First-principles data

- Bi<sub>2</sub>FeO<sub>6</sub> [P312, trigonal]: r2SCAN+U density 8.02 g/cm3, density of states at the Fermi level 0.14 per eV per atom
- Fe5Ni2 [R-3m]: PBEsol phonon-limited resistivity along the most conductive direction at room temperature 4.58 micro-ohm cm, mean spin polarisation of the phonon-limited current 96 %, unsigned mean current spin polarisation with phonon scattering alone 96 %, largest phonon-limited transport spin polarisation along any direction 96 %
- (101) Bi2 Sr1 Zn1 surface [I4/mmm]: r2SCAN+rVV10 surface energy σ 0.58 J/m^2
- Cu<sub>2</sub>Al<sub>2</sub>Te<sub>3</sub>S [C2, monoclinic]: derived from AMSET without the carriers' screening of phonons (r2SCAN's bands fitted to HSE06's, with spin-orbit coupling), and from the phonons' Boltzmann equation (r2SCAN) maximum p-type thermoelectric figure of merit at 600 K (κ<sub>L</sub> scaled from 300 K) 0.242
- AlTi<sub>2</sub>V<sub>2</sub>N<sub>3</sub> [P6<sub>3</sub>/mmc, hexagonal]: r2SCAN C* 3, lightness L* 82, CIELAB red–green component 0.00, colour coordinate b* 3, lowest principal plasma energy 1.02 eV, principal plasma energy ratio ħω_p,mid/ħω_p,max 0.44
- CaIrF<sub>6</sub> [R-3, rhombohedral], (01-12) face: r2SCAN ionization energy 6.96 eV
- Ag2HgGeSeS3 [Cm]: r2SCAN+rVV10 bulk elastic modulus 49 GPa
- Mn<sub>5</sub>Ga [Cmmm, orthorhombic], double counting: fixed, kelvin: 600: r2SCAN+DMFT at 600 K with a fixed double counting change in resistivity ρ on lowering the assumed scattering rate from Γ to Γ/10 1 %
- Zn<sub>5</sub>Se<sub>4</sub>S [I-4, tetragonal], temperature: 900, carriers: holes, doping: 19: r2SCAN's bands with HSE06's correction to the gap (with spin-orbit coupling) calculated band gap including spin-orbit coupling 2.40 eV; vs experiment: ZnS0.2Se0.8 (P63mc): band gap = 2.84 eV (nanostructure, UV-vis absorption edge)
- RbGeIO<sub>6</sub> [P312, trigonal]: r2SCAN cell volume per atom 15.7 A^3/atom
- beta-FeB [Pnma], double counting: fixed, bands: r2scan, kelvin: 600: r2SCAN+DMFT at 600 K with a fixed double counting, paramagnetic, with an assumed rate for phonons paramagnetic-state thermoelectric power at 600 K from dynamical mean-field theory 23 μV K⁻¹
- KMnTe2 [I-4m2]: r2SCAN formation energy -0.74 eV/atom
- Mg<sub>5</sub>Pd<sub>2</sub>Ga<sub>5</sub> [C2/m, monoclinic], (20-1) face: r2SCAN (remark: perhaps lowered by a distortion) surface energy σ 0.79 J/m^2
- SnSe<sub>2</sub> [I-42d, tetragonal]: r2SCAN calculated E<sub>g</sub> 1.70 eV; vs experiment: SnSe2 (P-3m1): band gap = 1.02 eV
- Ta<sub>5</sub>W<sub>4</sub> [I4/mmm, tetragonal]: r2SCAN net magnetic moment μ 0.00 Bohr magnetons per atom
- Sc<sub>5</sub>AsSe<sub>5</sub> [C2/m, monoclinic]: r2SCAN λ⟨ω²⟩ 133 meV², α²F-weighted log-average phonon energy from r2SCAN, including any correction for SOC 21.1 meV
- Y<sub>6</sub>Te<sub>2</sub>S [P2<sub>1</sub>/c, monoclinic], (011) face: r2SCAN electron work function 3.22 eV
- ordered In$_{0.75}$Al$_{0.25}$Bi [P-43m]: r2SCAN+rVV10 bulk elastic modulus 40 GPa
- wurtzite-derived orthorhombic ZnSnN<sub>2</sub> [Pna2<sub>1</sub>, orthorhombic]: Boltzmann equation in the hybrid HSE06 fractional contribution of the wave-like channel to κ<sub>ph</sub> at room temperature (BTE, HSE06 force constants) 0.48 %, κ<sub>L</sub>,max/κ<sub>L</sub>,min at room temperature (HSE06, BTE) 1.08, κ<sub>L</sub> along the lowest-κ<sub>L</sub> direction (HSE06, 300 K) 44.2 W/(m K), HSE06 mean relative line width of the phonon modes at room temperature from the Peierls-Boltzmann equation 0.43 %, average lattice thermal conductivity at room temperature from the Boltzmann transport equation (HSE06) 45.84 W/(m K)
- rock-salt LiCl [Fm-3m]: r2SCAN density 2.11 g/cm3, energy above the convex hull of competing phases -2017 meV per atom, atomization energy per atom 3.51 eV/atom; vs experiment: density = 2.07 g/cm³ (theoretical density), cohesive energy = 689.66 kJ/mol (standard enthalpy of atomisation at 298 K)
- ScTaGe [P4/nmm, tetragonal]: r2SCAN+rVV10 maximum magnetic moment on an individual atom 0.25 Bohr magnetons, saturation magnetization 0.12 T, Fermi-level spin polarization magnitude 23 %, ferromagnetic stabilization energy relative to the lowest competing magnetic order 7 meV per magnetic atom
- Ba<sub>5</sub>O(AsO<sub>4</sub>)<sub>3</sub> [P6<sub>3</sub>/m, hexagonal]: r2SCAN maximum magnetic moment on an individual atom 0.91 Bohr magnetons, saturation magnetization 0.00 T, ferromagnetic stabilization energy relative to the lowest competing magnetic order -3 meV per magnetic atom
- Mn<sub>7</sub>F<sub>16</sub> [C2/m, monoclinic]: r2SCAN cell volume per atom 13.1 A^3/atom
- spinel MgIn<sub>2</sub>O<sub>4</sub>: r2SCAN calculated E<sub>g</sub> 2.60 eV